Computed values

* LiIrAl2 (Fm-3m): DFT (PBE) E_f -0.72 eV per atom
* YAl3O6 (R-3): r2SCAN+rVV10 (remark: doubtful: it includes the strain energy of another functional's geometry) E_f -3.52 eV per atom
* PbCdI4 (P2/m): DFT (PBE) (remark: doubtful: it includes the strain energy of another functional's geometry) E_f -0.74 eV per atom
* CuInSi (I4mm): r2SCAN+rVV10 (remark: doubtful: it includes the strain energy of another functional's geometry) E_f 0.31 eV per atom
* Pt2Cu3Al5 (P4/mmm): revPBE (remark: doubtful: it includes the strain energy of another functional's geometry) E_f -0.46 eV per atom
* hafnium titanate (HfTiO4) (Pmn2_1): MACE-MPA-0 (machine-learned potential) E_f -3.41 eV per atom; vs observed: HfTiO4 (orthorhombic alpha-PbO2 type, disordered, Pbcn): formation enthalpy = -2034 kJ/mol (powder, 298 K, oxide-melt solution calorimetry with tabulated oxide enthalpies)
* t-lanthanum niobate: revPBE (remark: doubtful: it includes the strain energy of another functional's geometry) E_f -3.02 eV per atom
* FePO3 (R3m): RPBE (remark: doubtful: it includes the strain energy of another functional's geometry) E_f -1.17 eV per atom
* LuN2 (Fm-3m): DFT (PBE) E_f -0.07 eV per atom
* CuSn3O4 (P4mm): rev-vdW-DF2 E_f -1.21 eV per atom
* In2PSb (R3m): PBE+D3 E_f -0.16 eV per atom
* LiLa2ZnIn2 (P-6m2): DFT (PBE) E_f -0.39 eV per atom
* TaMo3C4 (Pm-3m): DFT (PBEsol) E_f -0.14 eV per atom
* PbRu3O8 (C2/m): MACE-MPA-0 (machine-learned potential) E_f -1.10 eV per atom
* CoAu2InSn (P3m1): MS2 (remark: doubtful: it includes the strain energy of another functional's geometry) E_f 0.00 eV per atom
* molybdenum mononitride (MoN) (F-43m): DFT (PBEsol) E_f -0.22 eV per atom; vs observed: MoN (phase not stated): formation enthalpy = -70 kJ/mol
* RbSnBr2I (P4/mmm): PET-OMAD-S (machine-learned potential) E_f -1.19 eV per atom
* GaSb2P2As (P3m1): PET-OMAD-S (machine-learned potential) (remark: doubtful: it relaxed to a cell whose proportions differ from the given one's by over 8%) E_f 0.12 eV per atom
* HfTi2TaSi8 (Pm): rVV10 (remark: doubtful: it includes the strain energy of another functional's geometry) E_f -0.35 eV per atom
* WC-type niobium mononitride: DFT (PBEsol) E_f -1.37 eV per atom; vs observed: NbN (hexagonal): formation enthalpy = -55.9 kcal/mol, or -1.21 eV/atom (298 K)
* In3Ga3Sb2As4 (Pm): MACE-MPA-0 (machine-learned potential) E_f -0.20 eV per atom
* HfZrS4, freestanding sheet: DFT (PBE) E_f -1.63 eV per atom
* HfGe4SiN8 (C2/m): DFT (PBEsol) (remark: doubtful) E_f -0.42 eV per atom
* Pb2ZrHfO6 (R3m): RPBE E_f -2.39 eV per atom
* BaPbSn2O6 (P4/mmm): DFT (PBEsol) (remark: doubtful: it includes the strain energy of another functional's geometry) E_f -1.85 eV per atom
* MgCrAs (Pnma): DFT (PBE) E_f -0.24 eV per atom
* Ca2TiTaO6 (I4/m): MACE-MPA-0 (machine-learned potential) E_f -3.17 eV per atom
* Ba2PbHfO6 (P4/mmm): DFT (PBE) E_f -2.52 eV per atom
* cesium lead iodide dibromide (CsPbIBr2) (P4/mmm): DFT (PBE) E_f -1.30 eV per atom
* La2Hf2O7 (Cmc21): DFT (PBEsol) E_f -3.64 eV per atom
* TiPb2S6 (P-3m1): PET-MAD-S 1.6 (machine-learned potential) (remark: doubtful: it includes the strain energy of another functional's geometry) E_f -0.53 eV per atom
* WO3 (Pm-3m): DFT (PBE) E_f -2.14 eV per atom; vs observed: formation enthalpy = -843 kJ/mol (ReO3 type)